First-principles data

Q: What does PET-MAD-S 1.6 (machine-learned potential) give for a vanadium atom occupying a tantalum lattice site in TaP (tantalum phosphide) (space group I41md, tetragonal) (1 out of 18)?
A: The energy of substitution is 0.29 eV.

Q: What does rigid-ion Morse (force field) give for the orthorhombic SrZrO3 (001) surface (space group Pnma, orthorhombic) (d_slab = 8.6 Å)?
A: The E_surf is 1.86 J m⁻².

Q: What does r2SCAN meta-GGA give for an iodine atom occupying a sulfur lattice site (I_S) (site 5 of 6) in BeHg3Zn2S6 (beryllium mercury zinc sulfide) (space group Cm, monoclinic) (16.7% I doping)?
A: The calculated largest Eg near the Fermi energy is 0.255 eV and the calculated HOMO-LUMO energy gap ΔEHL is 0.000 eV.

Q: What does DFT (PBE) give for Pd4Pt2Ge3 (palladium platinum germanide) (space group Amm2, orthorhombic)?
A: The average volume per atom is 15.6 Å^3/atom.

Q: What does PBE+D3(BJ) give for a free-standing 2D crystal of W2SSe3 (space group C2/m, monoclinic) (1L nanosheet) (remark: doubtful)?
A: The E_vac − E_VBM is 5.03 eV.

Task: estimate the PET-OMat-S+D3(BJ) (machine-learned potential) result for monoclinic Ag2Te.
Answer: E_f -0.04 eV per atom
In the lab, Ag2Te (P21/c) shows a formation enthalpy of -36 kJ/mol (298.15 K).

Q: What does DFT (PBEsol) give for a neutral Ge vacancy (site 10 of 10) in SnGe10Si (space group Pm) (24-atom cell)?
A: The DOS within ~0.4 eV of EF is 0.214 states/eV per atom.

Task: estimate the DFT (PBE) result for a neutral missing carbon atom (V_C) (site 2 of 2) in Ta6C2N (space group P312, trigonal) (calculated in a cell of 27 atoms).
Answer: DOS within ~0.4 eV of EF 0.382 states/eV per atom

Task: estimate the DFT-LDA result for neutral zirconium on the molybdenum site (Zr_Mo) in ZrMoS4 (zirconium molybdenum sulfide) (space group P-6m2, hexagonal) (calculated in a cell of 24 atoms) (remark: doubtful: the average over energy may be far from the value at the Fermi level itself, and can even change the other way).
Answer: DOS within ~0.4 eV of EF 0.414 states/eV per atom

Q: What does TASK give for Ti2NiPtSi2 (titanium nickel platinum silicide) (space group P-4m2, tetragonal)?
A: The electron effective mass is 1.02 mₑ.

Q: What does PBE+D3 give for neutral zinc on the germanium site (Zn_Ge) in Zn2SnGeO6 (space group R3, rhombohedral) (40-atom supercell, referenced to the pure elements) (remark: doubtful: it includes the strain energy of another functional's geometry)?
A: The formation energy is 3.72 eV.

Task: estimate the DFT-LDA result for a neutral Sb vacancy in AlSb (space group F-43m) (32-atom cell).
Answer: calculated largest Eg near the Fermi energy 0.547 eV and calculated HOMO-LUMO energy gap ΔEHL 0.000 eV
Experiment gives undoped AlSb (zincblende, F-43m) a band gap of 1.58 eV (300 K).

Q: What does SevenNet-l3i5 (machine-learned potential) give for neutral germanium on the nickel site (Ge_Ni) (next to 4 Ge, 4 Pt and 2 Si) in Pt2Ni2SiGe3 (space group Pm, monoclinic) (32-atom supercell, referenced to the pure elements)?
A: The formation energy is 1.62 eV.

Task: estimate the DFT (PBEsol) result for Ga substituting for Si in MoGeSi (space group I4mm) (1 in 9).
Answer: a 3.245 Å, c lattice constant 8.047 Å, doped-site bond distance d_avg, averaged over the 10 nearest neighbours 2.682 Å and volumetric strain based on volume per atom 0.636 %

Q: What does PBE+D3(BJ) give for a free-standing 2D crystal of Sb2Se3 (space group Pnma, orthorhombic) (1L nanosheet)?
A: The electron affinity is 4.35 eV.
Experimentally, Sb2Se3 (Pnma) has an electron affinity of 4.15 eV.

Task: estimate the r2SCAN meta-GGA result for the (010) surface of MgSc2GeO6 (space group P21/c) (8.0 Å film).
Answer: calculated lowest direct bandgap 3.537 eV

Q: What does DFT (PBEsol) give for HfO2 (hafnium oxide) (space group P42/nmc, tetragonal) (+0.5% biaxial strain in the (001) plane)?
A: The a is 3.570 Å and the c lattice constant is 5.121 Å.

Q: What does DFT (PBEsol) give for a boron atom occupying a germanium lattice site (B_Ge) in Ge2SiN4 (space group I-42d, tetragonal) (1 out of 8)?
A: The a is 6.634 Å, the c lattice constant is 6.548 Å, the doped-site bond distance d_avg, averaged over the 4 nearest neighbours is 1.604 Å and the volumetric strain based on volume per atom is -3.801 %.

Task: estimate the PBE+D3(BJ) result for SiGe3O8 (space group C2, monoclinic) (remark: doubtful: it includes the strain energy of another functional's geometry).
Answer: E_f -1.91 eV per atom

Task: estimate the revPBE result for the (0001) surface of CoCu2 (space group P-3m1) (19.0 Å film).
Answer: DOS within ~0.2 eV of EF 0.837 states/eV per atom, spin polarisation near the Fermi level -60.54 % and maximum atom-resolved spin moment 1.683 Bohr magnetons

Task: estimate the DFT (PBE) result for a (100)-oriented surface of Ag3Sb (silver antimonide) (space group Pmmn, orthorhombic) (d_slab = 4.8 Å).
Answer: calculated energy band gap 0.00 eV
In the lab, bulk Ag3Sb (phase not stated) shows a band gap of 0 eV (metallic, no gap).

Task: estimate the r2SCAN meta-GGA result for a neutral N vacancy (next to 1 Al and 5 Sc) in Sc4AlN5 (space group C2/m) (30-atom cell).
Answer: average outward relaxation of the first-neighbor shell around the defect 0.075 Å and maximum displacement of a host atom from its unrelaxed position 0.137 Å

Q: What does r2SCAN meta-GGA give for a tellurium atom occupying a phosphorus lattice site (Te_P) in Al4PAs2Sb (space group P-42m, tetragonal) (1 out of 4)?
A: The a is 5.786 Å, the c lattice constant is 5.803 Å, the doped-site bond distance d_avg, averaged over the 4 nearest neighbours is 2.726 Å and the volumetric strain based on volume per atom is 2.060 %.

Task: estimate the DFT (PBE) result for the (010) surface of Ta2NbC3 (space group Immm) (4.5 Å film).
Answer: work function φ 3.32 eV

Task: estimate the DFT (PBEsol) result for Ag3O4 (silver oxide) (space group P21/c, monoclinic).
Answer: shortest interatomic distance 2.025 Å

Q: What does RPBE give for As substituting for Si in SiGe (space group Iba2) (12.5% As)?
A: The DOS within ~0.4 eV of EF is 0.247 states/eV per atom.

Q: What does vdW-DF-cx give for a chlorine atom occupying a selenium lattice site (Cl_Se) (site 4 of 5) in Pt3SSe5 (space group P3m1, trigonal) (20% Cl doping)?
A: The DOS within ~0.4 eV of EF is 0.438 states/eV per atom.

Task: estimate the r2SCAN meta-GGA result for the intermetallic ThRhGa (10-10) surface (space group P-62m, hexagonal) (d_slab = 18.4 Å).
Answer: ⟨dNN⟩ 2.750 Å, slab thickness between the outermost nuclei 17.15 Å and shortest interatomic distance 2.612 Å

Task: estimate the r2SCAN meta-GGA result for a neutral missing sulfur atom (V_S) (site 1 of 2) in K5RbS6 (potassium rubidium sulfide) (space group Amm2, orthorhombic) (36-atom supercell, referenced to the pure elements) (remark: doubtful: it includes the strain energy of another functional's geometry).
Answer: formation energy 1.21 eV

Q: What does HSE06 hybrid DFT give for a free-standing 2D crystal of HfSn3S8 (hafnium tin sulfide)?
A: The electron affinity is 5.57 eV.

Task: estimate the MACE-MPA-0+D3(BJ) (machine-learned potential) result for ScAlN2 (scandium aluminum nitride) (space group C2/m, monoclinic).
Answer: average volume per atom 9.9 Å^3/atom

Q: What does PBE+D3(BJ) give for beta-Ga2Se3 (space group Cc)?
A: The average volume per atom is 24.7 Å^3/atom.
In the lab, Ga2Se3 (Cc) shows a volume of 24.56 Å³/atom (diffraction).